First-principles data

Within HSE06, K3GaF6 in Fm-3m is found to have a computed least direct gap of 8.30 eV.

Bi3InS6 in P21/m was studied in HSE06, where its computed least direct gap equals 1.86 eV and its computed band gap with spin-orbit coupling equals 1.36 eV.

Experiment gives NaSn0.5Mn0.5S2 (alloy, trigonal, R-3m) a band gap of 0.7 eV. SnMnNa2S4 in No. 82 was studied in HSE06, where its computed least direct gap equals 3.09 eV, its computed band gap with spin-orbit coupling equals 3.09 eV, its density equals 2.78 g/cm³ and its energy above competing phases equals 1 meV/atom.

Measurements on GaPO4 (P3121) find a band gap of 7.1 eV. Within r2SCAN, berlinite-type GaPO$_4$ is found to have a computed least direct gap of 5.51 eV.

ilmenite-type ZnSiO$_3$ in R-3 was studied in HSE06, where its computed least direct gap equals 6.18 eV.

Measurements on CdLi2SiS4 (Pmn21) find a band gap of 3.76 eV. Within HSE06, wurtz-stannite CdLi$_2$SiS$_4$ is found to have a computed least direct gap of 3.90 eV.

AlCd$_2$AgTe$_4$ in I-42m was studied in HSE06, where its computed least direct gap equals 1.77 eV.

Within HSE06, Al$_3$Ba$_3$N$_5$ in P-1 is found to have a computed least direct gap of 2.94 eV and a computed band gap with spin-orbit coupling of 2.80 eV.

SrRbBr$_3$ in Imma was studied in HSE06, where its computed least direct gap equals 5.59 eV and its computed band gap with spin-orbit coupling equals 5.43 eV.

Cs2O2 in Immm was studied in HSE06, where its computed least direct gap equals 3.20 eV.

Experimentally, Fe4O11As2 (P-1) has a density of 4.867 g/cm³ (angelellite). Within r²SCANh, angelellite (Fe$_4$O$_{11}$As$_2$) is found to have a computed least direct gap of 2.84 eV, a density of 4.84 g/cm³ and an energy above competing phases of 0 meV/atom.

BaLi$_2$Se$_2$ in I4/mmm was studied in HSE06, where its computed least direct gap equals 2.59 eV and its computed band gap with spin-orbit coupling equals 2.51 eV.